Simulation summary

| crystal | space group | system | measured | functional | remark | result |
|---|---|---|---|---|---|---|
| thallium tantalum oxide Tl5TaO5 | Cmc2_1 | - | - | r2SCAN0 | - | band-gap energy (hybrid DFT, r2SCAN0) 2.85 eV |
| intermetallic Li2Mo3Ir15 | C2/m | - | - | r2SCAN | - | mass density 18.80 g/cm³; E_compound − E_competing phases 33 meV/atom; cohesive energy per atom 6.61 eV per atom; density of states at the Fermi level 0.63 per eV per atom |
| MgZnNI | Pmma | temperature: 300 | - | Boltzmann equation in PET-MAD, on a structure that the potential relaxed and DFT didn't | - | average κ_L at room temperature (MLIP, BTE) 5.22 W/(m·K); MLIP-BTE lattice thermal conductivity κ_L in the best-conducting direction at room temperature 8.98 W/(m·K); κ_L along the lowest-κ direction at room temperature (MLIP, BTE) 1.46 W/(m·K); ratio of maximum to minimum directional lattice thermal conductivity at room temperature from the Boltzmann transport equation with a machine learning interatomic potential 6.15; isotropic average of κ_l at room temperature in the absence of isotopic disorder (MLFF-based Boltzmann transport calculation) 5.42 W/(m·K); mean relative phonon linewidth at room temperature (BTE, machine-learning potential) 2.6 % |
| iron molybdenum sulfide FeMo2S4 | C2/c | - | FeMo2S4 (Cc): volume = 16.30 Å³/atom (diffraction) | r2SCAN | - | V/N 16.5 Å³/atom |
| Sr2Ca2SbBr5 | Immm | - | - | r2SCAN+rVV10 with independent particles and HSE06's gap, where absorption reaches 1 per μm | - | threshold energy hν for an absorption coefficient of 1 per micron 2.12 eV |
| intermetallic Li3LaBi2 | P-3m1 | - | - | r2SCAN | - | ΔH_f -0.89 eV per atom |
| intermetallic TiNb10Cu | P4mm | - | - | isotropic Eliashberg theory in r2SCAN | - | r2SCAN-based critical temperature within the isotropic Migdal–Eliashberg formalism 16.0 K |
| intermetallic CaTl2Pb | I4/mmm | wavelength: 633, thickness: 10 | - | PBEsol, for the best-conducting or the mean polarisation | - | energy of the lowest-lying plasmon mode for the most conducting or the mean polarization 10.20 eV |
| NbNiB | Cmcm | - | - | r2SCAN | - | net magnetic moment μ 0.00 μ_B/atom |
| willemite-II silicon nitride | I-43d | - | Si3N4 (amorphous): density = 3.1 g/cm³ | PBEsol | - | mass density 3.46 g/cm³ |
| tetragonal PdO | P42/mmc | - | density = 8.3 g/cm³ (tetragonal, 298 K), cohesive energy = 741 kJ/mol (heats of formation) | r2SCAN | - | mass density 8.13 g/cm³; E_compound − E_competing phases -128 meV/atom; cohesive energy per atom 4.06 eV per atom; density of states at the Fermi level 0.19 per eV per atom |
| cesium palladium cadmium telluride CsPd4CdTe2 | P4/mmm | - | - | r2SCAN | - | mass density 7.32 g/cm³; E_compound − E_competing phases 162 meV/atom; cohesive energy per atom 3.26 eV per atom; density of states at the Fermi level 0.56 per eV per atom |
| barium zirconium phosphide BaZr2P3 | P-3m1 | - | - | r2SCAN | - | net magnetic moment μ 0.00 μ_B/atom |
| CrB-type scandium monosilicide | - | - | - | phonons alone in PBEsol, at 300 K | - | electronic mean free path ℓ at room temperature 9.2 nm |
| Tl3CuSn2S6 | P63 | - | - | r2SCAN | without LO-TO splitting | ω_max(Γ) 310 cm-1 |
| potassium lutetium tin oxide K2Lu2SnO6 | Cmcm | - | - | r2SCAN | - | low-frequency dielectric constant 10.3 |